DFT results

Zn6S5Se in P3m1, As atom occupying a S lattice site (site 5 of 5), 1 in 20; HSEsol (remark: doubtful: a missing or small moment may come from starting with too little spin, or none); calculated widest gap near the Fermi level 2.377 eV; net spin moment of the cell 0.000 μB; largest spin moment on one atom 0.000 μB
hexagonal cadmium monosulfide; B3LYP; calculated widest gap near the Fermi level 2.663 eV; calculated gap between filled and empty levels 2.663 eV; vs lab value: band gap 2.5 eV (298 K)
alpha-BIBO, neutral O vacancy (site 2 of 3), 30-atom cell; HSE06@PBE; calculated widest gap near the Fermi level 3.929 eV; calculated gap between filled and empty levels 3.929 eV; vs lab value: undoped BiB3O6 (C2): band gap 4.55 eV (single crystal)
Ge2SSe in Pmn21, Ga atom occupying a Ge lattice site (next to 3 S), 1 in 16; DFT-r2SCAN; calculated widest gap near the Fermi level 0.864 eV; calculated gap between filled and empty levels 0.000 eV; vs lab value: undoped Ge2SSe (alloy, Pnma): band gap 1.38 eV (polarised absorption and photoreflectance)